compound & symmetry & system & method & calculated bandgap [eV] & experimental value \\
\hline
monoclinic HfPtSe4 & P2/m & at 8 gigapascals & GGA-PBEsol & 0.00 & - \\
orthorhombic ZrTaNbN3 & Amm2 & uniaxial ε_[100] = +1.5%, ε⊥ = 0 & GGA-PBE & 0.00 & - \\
cubic mercury telluride (HgTe) & F-43m & +1.5% [110]/[001] shear strain & GGA-PBEsol & 0.00 & unstrained HgTe (F-43m): band gap 0 eV (a semimetal, at an unstated temperature) \\
LaYLu2O6 & Pm & - & HSE06@PBE & 5.31 & - \\
tetragonal silica (SiO2) & I41/amd & - & GGA-PBE & 6.12 & SiO2 (amorphous, fused silica): band gap 9.0 eV (298 K) \\
rhombohedral strontium subnitride (Sr2N) & R-3m & - & LDA (VWN) & 0.00 & - \\
hexagonal TiCoGe & P-62m & ε_biax = +2.4% in the (11-20) plane, all other strains zero & GGA-PBE & 0.00 & - \\
cubic perovskite lead hafnate & - & - & PW91 & 2.48 & PbHfO3 (perovskite, Pbam): band gap 3.4 eV (optical measurement) \\
monoclinic ScGaN2 & C2 & - & r²SCANh & 2.64 & - \\
tetragonal NaLi2F3 & I4/mmm & uniaxial ε_[001] = +2%, ε⊥ = 0 & HSE06@PBE & 9.36 & - \\
rhombohedral Tl3AsS3 & R3m & +6.75% [0001]/[11-20] shear strain & GW (G₀W₀@PBE) & 1.27 & - \\
kesterite MgCu2SnS4 & - & +0.75% axial strain in the [001] direction & PBE+D3(BJ) & 0.53 & MgCu2SnS4 (I-4): band gap 1.55 eV (film, optical absorption) \\
rutile-type vanadium(II) fluoride & - & ε_biax = +1% in the (001) plane, all other strains zero & r²SCAN0 & 4.26 & - \\
InAuTe & P63/mmc & - & optB88-vdW & 0.00 & - \\
hexagonal diamond silicon & P63/mmc & - & HSE06 hybrid DFT & 1.08 & band gap 1.2 eV (4-layer polytype, optical transmission) \\
monoclinic Cs3BrI2 & C2/m & +1% (010) biaxial strain & GGA-PBEsol & 3.76 & - \\